{"formula": "tin dioxide", "sg": "P63/mmc", "xc": "MACE-MPA-0 (machine-learned potential)", "mean atomic volume [Å³ per atom]": 30.0, "experiment": "SnO2 (P42/mnm): volume 11.91 Å³/atom (diffraction)"}
{"formula": "tantalum niobium oxide TaNbO5", "sg": "Pm", "xc": "GGA-PBEsol", "mean atomic volume [Å³ per atom]": 13.8}